Computed values

- GaFeBi$_{2}$O$_{6}$ (P1, no. 1): r²SCAN+U formation energy -1.64 eV per atom
- InNi$_{3}$Ge$_{2}$ (P6/mmm, no. 191), compare: mixture: RPBE against the same mixture relaxed again E$_{RPBE}$(compound) − E$_{RPBE}$(competing-phase mixture) -16 meV per atom
- Cr5(PO4)4 (P-1): r²SCAN+U (remark: the magnetic order is undecided) magnetic moment per atom 0.16 Bohr magnetons per atom
- wurtsalt ZrZnN$_{2}$: r²SCAN max. principal κ$_{L}$ (300 K, BTE, r2SCAN) 8.25 W/m·K
- Co$_{2}$Mg$_{3}$La$_{4}$ (P2/m, no. 10), (10$\bar{2}$) face: r²SCAN specific surface energy 0.77 J m-2
- MgBa$_{2}$Na$_{6}$ (C2/m, no. 12): G0W0@r²SCAN G0W0 quasiparticle lifetime of electrons 2 eV above the Fermi level 2.6 fs, electron IMFP at 2 eV (G0W0) 0.9 nm, electron IMFP at 5 eV (G0W0) 0.3 nm, G0W0 hole lifetime at 2 eV 1.7 fs, inelastic mean free path (IMFP) of 2 eV holes from G₀W₀ 0.6 nm
- VCuAgO$_{4}$ (Pnma, no. 62): r²SCAN calculated VBM–CBM gap 1.05 eV
- SrLa2O4 (Fd-3m), temperature: 900, bands: hse06, doping: 21: Boltzmann transport with scattering in proportion to the density of states (r²SCAN's bands fitted to HSE06's, with spin-orbit coupling) n-type Seebeck coefficient S (n = 10²¹ cm⁻³, T = 900 K, τ⁻¹ ∝ DOS) -44 uV/K, thermoelectric power for 10²¹ holes/cm³ at 900 K assuming a relaxation time inversely proportional to the density of states 256 uV/K
- W$_{2}$CuLaO$_{8}$ (P$\bar{1}$, no. 2): HSE06, of the electrons alone, at long wavelengths linear birefringence 0.130, index of refraction 2.028
- Y3Zr2N4 (C2/m): r²SCAN magnetic moment per atom 0.00 Bohr magnetons per atom
- MgCa$_{3}$Se$_{4}$ (P4/mmm, no. 123): r²SCAN formation energy -2.07 eV per atom
- forsterite (Mg2SiO4) (Pnma): r²SCANh static k value 6.8; vs measured: static permittivity 6.2 (forsterite, at 1 MHz)
- Li$_{8}$As$_{2}$Te (Immm, no. 71): r²SCAN formation energy -0.89 eV per atom
- NdCu3Fe4O12 (Im-3), gap: HSE06, wavelength: 589, thickness: 30: r²SCAN+U with independent particles and HSE06's gap polarization-dependent absorption edge shift 0.00 eV, α(589 nm) 2.95 per μm, theoretical maximum solar cell efficiency for a film 30 nm thick 16.38 %, independent-particle electronic dielectric constant 8.06
- TmLiSiO$_{4}$ (Pnma, no. 62): r²SCAN+rVV10 density 5.54 g cm⁻³, energy above the lowest-energy combination of other phases 7 meV per atom
- Mg3FeAl9Si5 (P-62m): r²SCAN volume per atom 16.4 Å^3/atom; vs measured: volume 16.80 Å³/atom (diffraction)
- SnFeLaSrO$_{6}$ (Pc, no. 7): r²SCAN+U, with HSE06's ε∞ highest Γ-point phonon frequency including LO–TO splitting 705 cm-1
- Mg$_{5}$Pr$_{4}$Ge$_{6}$ (Cmc2$_{1}$, no. 36): r²SCAN density 5.18 g cm⁻³, energy above the lowest-energy combination of other phases -19 meV per atom, DOS at the Fermi level 0.09 per eV per atom
- Tm4ZrN5 (C2/m), (31-2) surface: r²SCAN specific surface energy 1.36 J m-2
- Ti$_{3}$GaN$_{4}$ (Pm$\bar{3}$m, no. 221): r²SCAN volume per atom 9.6 Å^3/atom
- monoclinic MnGeO$_{3}$: r²SCAN+U density 4.89 g cm⁻³, energy above the lowest-energy combination of other phases -11 meV per atom; vs measured: MnGeO3 (orthopyroxene (enstatite type), Pbca): density 4.777 g/cm³ (X-ray lattice constants)
- MnO2 (I4/m): r²SCAN+U max. atomic moment 2.59 μB, magnetization 0.00 T, min(E$_{non}$-FM) − E$_{FM}$ -21 meV per magnetic atom; vs measured: MnO2 (rutile, P42/mnm): ordered moment 2.34 μB (for Mn, neutron scattering)
- Cr$_{4}$CaC$_{4}$ (I4/m, no. 87): r²SCAN shear modulus G 99 GPa, Young's modulus of elasticity 253 GPa
- YS (Fm$\bar{3}$m, no. 225): a learned potential, quasi-harmonic to first order, on a structure that the potential relaxed and DFT didn't orientationally averaged coefficient of linear thermal expansion α at 300 K from a machine-learned interatomic potential 10.7 ×10⁻⁶ K⁻¹, mean linear thermal expansion coefficient from 300 to 1000 K predicted by a machine-learning potential 11.4 ×10⁻⁶ K⁻¹, Grüneisen parameter γ at 300 K (MLIP) 1.87, α$_{V}$ K$_{T}$ (300 K, ML potential) 3.42 MPa/K, lattice thermal expansion coefficient (1/a)(da/dT) at 300 K with an ML potential 10.7 ×10⁻⁶ K⁻¹, linear thermal expansion coefficient along the b axis at 300 K from a machine-learned potential 10.7 ×10⁻⁶ K⁻¹
- WNiBa$_{2}$O$_{6}$ (Fm$\bar{3}$m, no. 225), (111) face: r²SCAN+U (remark: may be polar) specific surface energy 1.70 J m-2
- InKTe$_{2}$ (I4/mcm, no. 140): r²SCAN+rVV10 calculated E$_{P}$ at the smallest direct gap 0.00 eV
- Pd2SbTe (P-6m2): r²SCAN volume per atom 21.3 Å^3/atom
- Mo$_{4}$Ta$_{3}$Ti$_{2}$ (I4/mmm, no. 139): r²SCAN volume per atom 16.6 Å^3/atom
- Co$_{4}$Fe$_{3}$ (I4/mmm, no. 139): r²SCAN formation energy -0.19 eV per atom
- scheelite SrWO4 (I41/a), gap: HSE06, wavelength: 589, thickness: 500: an independent-particle absorption spectrum (r²SCAN, shifted to HSE06's gap) calculated blueshift of the optical absorption onset from the electronic band gap 0.16 eV, real refractive index (589 nm) 1.94, optical anisotropy Δn (589 nm) 0.032; vs measured: refractive index 1.8618 (at 589 nm, in the basal plane)
- Ta$_{3}$B$_{2}$ (P4/mbm, no. 127), (310) face: r²SCAN specific surface energy 3.68 J m-2
- ZrVO4 (P2/c), gap: HSE06, wavelength: 193, thickness: 500: r²SCAN with independent particles and HSE06's gap polarization-dependent absorption edge shift 0.09 eV, α(193 nm) 49.78 per μm, theoretical maximum solar cell efficiency for a film 500 nm thick 3.7 %, independent-particle electronic dielectric constant 5.11, V$_{d}$ 22.3